Calculated properties

HSE06+D3 gives C12H12Br2Cl2CuN2 in P-1 (under biaxial strain of +3% in the (001) plane) a volume of 12.7 Å³ per atom. Experiment gives unstrained C12H12Br2Cl2CuN2 (P-1) a volume of 12.40 Å³/atom (111 K, diffraction).
PBEsol gives MnIr2 in C2/m (remark: not the ground state; doubtful) a density of states within about 0.2 eV of the Fermi level of 0.934 states/eV per atom, a shear modulus (Hill average) of 196.3 GPa, a Young's modulus (Hill average) of 499.5 GPa, a Poisson's ratio (Hill average) of 0.272, a longitudinal speed of sound in a polycrystal of 5.759 km/s and a transverse speed of sound in a polycrystal of 3.223 km/s.